Simulation summary

## SnHfO4 (space group Cmmm)
DFT (r2SCAN) results
bulk modulus: 220 GPa

## rock-salt YBi (space group Fm-3m)
DFT (PBE) results
bulk modulus: 54 GPa

## C40 WAl2
SevenNet-0 (machine-learned potential) results
remark: doubtful: the cell is unstable against strain in DFT
bulk modulus: 151 GPa
experimental value: bulk modulus 168 GPa (powder X-ray diffraction in a diamond-anvil cell to 31.5 GPa)

## LaYAl2O6 (space group P4/mmm)
MACE-MPA-0 (machine-learned potential) results
bulk modulus: 194 GPa

## Nb3Mo3CoAg (space group R3)
MACE-MPA-0 (machine-learned potential) results
bulk modulus: 185 GPa

## ordered W0.5Mo0.5S3 (space group P4/mmm)
PET-MAD-S 1.6 (machine-learned potential) results
bulk modulus: 110 GPa

## Cs2NaBiF6 (space group P4/mmm)
PET-MAD-S 1.6 (machine-learned potential) results
bulk modulus: 36 GPa

## BaCaZr2O6 (space group P4/mmm), on the lattice of BaSrZr2O6
DFT (r2SCAN) results
bulk modulus: 156 GPa